Computed values

HSE06 predicts that a neutral Pt antisite on the Nb site (PtNb) in cubic Nb₆PtAl in Pm3̄ (32-atom supercell) has a DOS within ~0.4 eV of EF of 0.844 states/eV per atom.

PBEsol predicts that YAuGa6 in P4/mmm has a DOS within ~0.4 eV of EF of 0.260 states/eV per atom.

HSE06 gives PtAu11Zn4 in R3m (remark: doubtful) a DOS within ~0.4 eV of EF of 0.295 states/eV per atom.

rev-vdW-DF2 gives monoclinic ordered Ti₀.₅Hf₀.₅PtSe₄ in P2/m a DOS within ~0.4 eV of EF of 0.340 states/eV per atom.

vdW-DF-cx predicts that tetragonal Ca₃PdAg₂ in P4/mmm has a DOS within ~0.4 eV of EF of 0.556 states/eV per atom.

optPBE-vdW gives trigonal Ba₆GaSb₂ in P31m a DOS within ~0.4 eV of EF of 1.029 states/eV per atom.

PBEsol predicts that substitutional Sn on the Ge site (SnGe) (site 2 of 3) in monoclinic Ti₃Nb₃Ge₄ in C2 (site fraction 1/12) has a DOS within ~0.4 eV of EF of 0.465 states/eV per atom.

r²SCAN+SOC predicts that substitutional Pb on the Ge site (PbGe) (site 3 of 3) in tetragonal Y₂Pt₃AlGe₄ in P4̄m2 (site fraction 1/16) has a DOS within ~0.4 eV of EF of 0.276 states/eV per atom.

vdW-DF2 gives monoclinic La₈RuIrPt₂ in P2/m a DOS within ~0.4 eV of EF of 1.064 states/eV per atom.

r2SCAN gives a neutral Ni antisite on the Al site (NiAl) (site 4 of 4) in monoclinic Rh₂Ni₅Al₇ in P2/m (28-atom supercell) a DOS within ~0.4 eV of EF of 0.492 states/eV per atom.

LDA predicts that a neutral Cu antisite on the Al site (CuAl) (next to 12 Al) in triclinic CuAl₇ in P1 (32-atom supercell) has a DOS within ~0.4 eV of EF of 0.339 states/eV per atom.

In the lab, Ni0.5Pt0.5 (alloy, Fm-3m) shows an ordered moment of 0.28 μB (for Ni, magnetic diffuse neutron scattering). SOGGA predicts that CuAu-type NiPt has a DOS within ~0.4 eV of EF of 1.532 states/eV per atom, a spin polarization near the Fermi level of -35.16 % and a maximum site-projected spin moment of 0.722 μB.

optPBE-vdW predicts that Co2ZrSi2 in I4/mmm has a DOS within ~0.4 eV of EF of 0.605 states/eV per atom.

r2SCAN predicts that substitutional Sn on the W site (SnW) in MoPt2-type WPt₂ (site fraction 1/9) has a DOS within ~0.4 eV of EF of 0.481 states/eV per atom.

HSE06 gives a neutral Ir vacancy (next to 12 Ir) in RuIr7 in Fm-3m (32-atom cell) a DOS within ~0.4 eV of EF of 0.726 states/eV per atom.

MS1 gives a neutral H interstitial (Hᵢ) in tetragonal TaNb₂Mn₃ in P4/mmm (24-atom supercell) a DOS within ~0.4 eV of EF of 0.344 states/eV per atom.

HISS predicts that substitutional La on the Ca site (LaCa) in cubic ordered Ba₀.₈₇₅Ca₀.₁₂₅ in Fm3̄m (site fraction 1/4) has a DOS within ~0.4 eV of EF of 1.463 states/eV per atom.

When CrMnAs (Cu2Sb type, P4/nmm) is measured, the ordered moment is 3.14 μB (for Mn, M(II) site, mainly Mn). PBEsol predicts that tetragonal CrMnAs in P4/nmm has a DOS within ~0.4 eV of EF of 0.918 states/eV per atom and a maximum site-projected spin moment of 2.660 μB.

optB88-vdW gives Ti3AlC2 in P63/mmc a DOS within ~0.4 eV of EF of 0.330 states/eV per atom.

OFR2 gives tetragonal Hf₅BN₄ in I4/m a DOS within ~0.4 eV of EF of 0.248 states/eV per atom.

r²SCAN+D3(BJ) gives Ti5Cu3Al2 in P3m1 a DOS within ~0.4 eV of EF of 0.764 states/eV per atom.

PBEsol gives Ca2Pd3Sb2 in C2/m a DOS within ~0.4 eV of EF of 0.420 states/eV per atom.

HSE06 predicts that substitutional Pb on the Ag site (PbAg) in rhombohedral Ba₄Ag₂Ga in R3̄m (site fraction 1/8) has a DOS within ~0.4 eV of EF of 0.680 states/eV per atom.

rVV10 predicts that substitutional Pb on the Bi site (PbBi) in tetragonal Mg₄Ag₅Bi in P4/mmm (site fraction 1/4) (remark: doubtful) has a DOS within ~0.4 eV of EF of 0.282 states/eV per atom.

r²SCAN+rVV10 gives trigonal NbMoSe₃Te in P3̄m1 a DOS within ~0.4 eV of EF of 0.421 states/eV per atom.

vdW-DF3-opt1 gives orthorhombic ordered Si₀.₅Ge₀.₁₂₅Sn₀.₃₇₅ in Pmm2 a DOS within ~0.4 eV of EF of 0.085 states/eV per atom.

r2SCAN predicts that monoclinic NiPd₃Ti₄ in Cm has a DOS within ~0.4 eV of EF of 1.001 states/eV per atom.

r²SCAN+SOC gives a neutral La antisite on the Cu site (LaCu) in monoclinic MgLaCu₂Ga₂ in C2/m (24-atom supercell) a DOS within ~0.4 eV of EF of 0.457 states/eV per atom.

HISS predicts that Zr substituting for Ta (site 3 of 3) in Ta3NbMo4 in P4/mmm (1 in 12) has a DOS within ~0.4 eV of EF of 0.688 states/eV per atom.

PBEsol gives tetragonal Mn₄VFeAl₂ in P4/mmm (remark: doubtful) a DOS within ~0.4 eV of EF of 0.893 states/eV per atom, a spin polarization near the Fermi level of -29.15 % and a maximum site-projected spin moment of 1.442 μB.

vdW-DF3-opt1 predicts that a neutral Au-site vacancy (VAu) in cubic AuZn in P2₁3 (32-atom supercell) has a DOS within ~0.4 eV of EF of 0.280 states/eV per atom.

r2SCAN predicts that hexagonal ZrCr₆P₄ in P6̄m2 has a DOS within ~0.4 eV of EF of 0.981 states/eV per atom.